Calculated properties

| compound | space group | system | theory | remark | result | experiment |
|---|---|---|---|---|---|---|
| B4As3S4 | P312 | - | r2SCAN+rVV10 | - | volume 17.9 Å³/atom | - |
| RbK3Cu12Se8 | P-3m1 | - | r2SCAN meta-GGA | - | magnetic moment 0.00 μB/atom | - |
| Ga24NbB7N32 | P1 | - | HSE06 hybrid DFT | - | volume 10.5 Å³/atom | - |
| Li8ThO6 | R-3 | - | HSE06 hybrid DFT | - | computed least direct gap 6.34 eV | - |
| LiBa24N8F23 | Cm | - | r2SCANh | - | volume 23.2 Å³/atom | - |
| Li7BiTe2 | I4/mmm | - | r2SCANh | - | computed band gap 1.67 eV | - |
| Mg3MnO4 | I4/mmm | - | r2SCAN+U | - | shear modulus 111 GPa; Young's modulus 271 GPa | - |
| Ti3Pd2AuBN2 | P2/m | - | r2SCAN meta-GGA | - | magnetic moment 0.00 μB/atom | - |
| K2PdC2 | P-3m1 | - | HSE06 hybrid DFT | - | computed band gap 2.27 eV | optical gap 2.55 eV (at the absorption edge's inflection point, at an unstated temperature, by diffuse reflectance, on a powder) |
| K3Mo4O12 | C2/m | - | r2SCAN+U | - | largest atomic moment 1.67 μB; magnetisation 0.00 T; lead of parallel spins over the best other order -5 meV per magnetic atom | - |
| PbBi6O8(SO4)3 | P-1 | - | r2SCAN meta-GGA | - | shear modulus 37 GPa; Young's modulus 100 GPa | - |
| Y7H2O7F5 | R3 | - | r2SCAN+U, at the ground state's structure | - | estimated depth of Ce³⁺'s 5d level below the conduction band 1.17 eV | - |
| Pt15Zn13Al4 | P4mm | slab: large | RPBE | −0.83 eV and +0.44 eV on other faces | adsorption energy of O by RPBE -1.01 eV | - |
| Ti3Ta18Nb3Hg5Cd | Cmm2 | - | r2SCAN meta-GGA | - | volume 18.5 Å³/atom | - |
| Ti4WO11 | P21/m | - | r2SCAN meta-GGA | - | electronic permittivity by r2SCAN 5.73 | - |
| Zn2Be3Si5N10 | I-4 | (121) surface plane | r2SCAN meta-GGA | may be polar | surface energy 2.99 J/m2 | - |